DFT results

| crystal | symmetry | case | experiment | method | remark | result |
|---|---|---|---|---|---|---|
| aluminum tin oxide AlSnO3 | P-31m, #162 | Zn-on-Al substitution, 1 in 6 | - | mBEEF | - | theoretical max. energy gap near E_F 2.136 eV; theoretical E_LUMO − E_HOMO 0.000 eV |
| B-V2O5 | - | Cl-on-O substitution (site 1 of 3), 10% Cl | undoped V2O5 (orthorhombic layered (Pmmn)): optical gap = 2.38 eV (optical reflectance) | DFT-HSE06 | doubtful | theoretical max. energy gap near E_F 1.331 eV |
| copper gallium tungsten oxide CuGaW2O8 | C2/c, #15 | - | - | DFT-r2SCAN | - | theoretical max. energy gap near E_F 0.884 eV; theoretical E_LUMO − E_HOMO 0.884 eV |
| ReSTe | I-4m2, #119 | - | - | DFT-r2SCAN | - | theoretical max. energy gap near E_F 0.243 eV; theoretical E_LUMO − E_HOMO 0.243 eV |
| Al2B4N5As | Cm | - | - | HSEsol | - | theoretical max. energy gap near E_F 0.529 eV; theoretical E_LUMO − E_HOMO 0.529 eV |
| Cu2Ga2S3Te | C2 | As substituting for S (site 1 of 2), 1 in 12 | - | vdW-DF2 | doubtful | theoretical max. energy gap near E_F 0.537 eV |
| Zn5Mg3S7Se | P3m1, #156 | Cd-on-Zn substitution (site 5 of 5), 1 in 15 | - | B1WC | - | theoretical max. energy gap near E_F 2.772 eV; theoretical E_LUMO − E_HOMO 2.772 eV |
| kesterite ZnCu2GeS4 | - | - | band gap = 2.25 eV (single crystal, spectroscopic ellipsometry at room temperature) | LAK | - | theoretical max. energy gap near E_F 1.331 eV; theoretical E_LUMO − E_HOMO 1.331 eV |
| hexagonal Ga2S3 | - | Se-on-Ga substitution (site 1 of 2), 1 in 12 | undoped Ga2S3 (α): optical gap = 3.42 eV (77 K) | DFT-r2SCAN | - | theoretical max. energy gap near E_F 1.082 eV; theoretical E_LUMO − E_HOMO 0.236 eV |
| ZnSr2TeO6 | C2/m, #12 | N-on-O substitution (5-fold site), 1 in 24 | undoped ZnSr2TeO6 (C2/m): band gap = 4.14 eV (powder, 298 K, diffuse reflectance) | r²SCAN+D3(BJ)-ATM | - | theoretical max. energy gap near E_F 1.111 eV; theoretical E_LUMO − E_HOMO 1.111 eV |
| ScAgH4Cr2O10 | P-1 | neutral O vacancy (site 3 of 5), 36-atom cell | - | N12-SX | doubtful | theoretical max. energy gap near E_F 2.027 eV |
| cadmium zinc selenide Cd3ZnSe4 | Pm, #6 | In-on-Cd substitution (site 1 of 3), 1 in 12 | - | DFT-HSE06 | - | theoretical max. energy gap near E_F 1.462 eV; theoretical E_LUMO − E_HOMO 0.000 eV |
| kesterite SnZnCu2Se4 | I-4, #82 | Zr-on-Sn substitution, 1 in 5 | undoped SnZnCu2Se4 (I-4): band gap = 0.98 eV (powder, diffuse reflectance) | HISS | - | theoretical max. energy gap near E_F 1.468 eV; theoretical E_LUMO − E_HOMO 1.468 eV |
| orthorhombic perovskite NbKO3 | - | N-on-O substitution (5-fold site), 1 in 24 | - | r²SCAN+D3(BJ)-ATM | - | theoretical max. energy gap near E_F 0.941 eV; theoretical E_LUMO − E_HOMO 0.843 eV |
| HgZn3SeTe3 | Amm2 | neutral Te vacancy (next to 1 Hg and 3 Zn), 32-atom cell | - | r²SCAN+D3(BJ)-ATM | - | theoretical max. energy gap near E_F 0.818 eV; theoretical E_LUMO − E_HOMO 0.818 eV |
| gallium aluminum arsenide GaAlAs2 | P3m1, #156 | - | - | DFT-PBEsol | - | theoretical max. energy gap near E_F 0.810 eV; theoretical E_LUMO − E_HOMO 0.810 eV |
| ZnTeMoO6 | P21212 | V substituting for Mo, 1 in 4 | - | HSE06+D3(BJ) | - | theoretical max. energy gap near E_F 2.674 eV; theoretical E_LUMO − E_HOMO 1.131 eV; total spin magnetic moment of the cell 1 Bohr magnetons; largest on-site spin moment 0.236 Bohr magnetons |
| Sn2Ge3STe4 | Cm, #8 | Li-on-Ge substitution (6-fold site), 1 in 9 | - | DFT-r2SCAN | - | theoretical max. energy gap near E_F 0.670 eV; theoretical E_LUMO − E_HOMO 0.000 eV |
| β-TeO3 | - | Ca-on-Te substitution, 1 in 8 | undoped TeO3 (R-3c): band gap = 3.1 eV (reanalysis of a published diffuse reflectance spectrum) | DFT-PBEsol | - | theoretical max. energy gap near E_F 0.880 eV; theoretical E_LUMO − E_HOMO 0.000 eV |
| hafnium titanium vanadium oxide HfTi2VO8 | Cm, #8 | N-on-O substitution (site 2 of 8), 1 in 32 | - | r²SCANh | - | theoretical max. energy gap near E_F 0.389 eV; theoretical E_LUMO − E_HOMO 0.000 eV; total spin magnetic moment of the cell 3 Bohr magnetons; largest on-site spin moment 0.775 Bohr magnetons |
| SnGe2Si13 | Cm, #8 | - | - | TPSSh | - | theoretical max. energy gap near E_F 0.662 eV; theoretical E_LUMO − E_HOMO 0.662 eV |
| Sr5Bi2O2 | P4/mmm | Na substituting for Sr (14-fold site), 1 in 20 | - | DFT-HSE06 | - | theoretical max. energy gap near E_F 1.229 eV; theoretical E_LUMO − E_HOMO 0.000 eV |
| Li8N2Te | I41md, #109 | As-on-Te substitution, 1 in 4 | - | optPBE-vdW | doubtful: the moment doesn't fit the electron count, so bands are partly filled on this k-mesh | theoretical max. energy gap near E_F 2.502 eV; theoretical E_LUMO − E_HOMO 0.000 eV |
| LaF3 | P-3c1 | - | band gap = 9.7 eV | B3PW91 | - | theoretical max. energy gap near E_F 9.772 eV; theoretical E_LUMO − E_HOMO 9.772 eV |
| beryllium cadmium telluride BeCd4Te5 | Imm2, #44 | neutral vacancy on the Te sublattice (next to 1 Be), 30-atom cell | - | DD-RSH-CAM | - | theoretical max. energy gap near E_F 2.138 eV; theoretical E_LUMO − E_HOMO 2.138 eV |
| GeSi4C5 | C2, #5 | Sn-on-Ge substitution, 1 in 4 | - | DD-r²SCANH | - | theoretical max. energy gap near E_F 1.468 eV; theoretical E_LUMO − E_HOMO 1.468 eV |
| BeSrAsH | P4/nmm, #129 | neutral vacancy on the H sublattice, 32-atom cell | - | DFT-HSE06 | - | theoretical max. energy gap near E_F 1.479 eV; theoretical E_LUMO − E_HOMO 0.000 eV |
| rhombohedral BaBiO3 | R-3 | Se substituting for O, 1 in 18 | - | DFT-HSE06 | - | theoretical max. energy gap near E_F 1.067 eV; theoretical E_LUMO − E_HOMO 1.067 eV |
| akimotoite (MgSiO3) | R-3 | Ru substituting for Mg, 1 in 14 | undoped MgSiO3 (enstatite, Pbca): band gap = 8.8 eV (300 K, normal-incidence specular reflectance) | DD-r²SCANH | - | theoretical max. energy gap near E_F 6.855 eV; theoretical E_LUMO − E_HOMO 6.855 eV |
| beta-GaS | P63/mmc, #194 | Zr-on-Ga substitution, 1 in 16 | undoped GaS (P63/mmc): band gap = 2.5 eV | rVV10 | - | theoretical max. energy gap near E_F 0.841 eV; theoretical E_LUMO − E_HOMO 0.000 eV |
| calcite-type FeBO3 | R-3c | Mn substituting for Fe, 1 in 8 | - | HSE03 | doubtful | theoretical max. energy gap near E_F 1.372 eV |
| vanadium cobalt antimonide V4Co5Sb5 | I-4, #82 | Mo-on-vanadium substitution, 1 in 8 | - | r²SCAN+rVV10 | - | theoretical max. energy gap near E_F 0.850 eV; theoretical E_LUMO − E_HOMO 0.000 eV |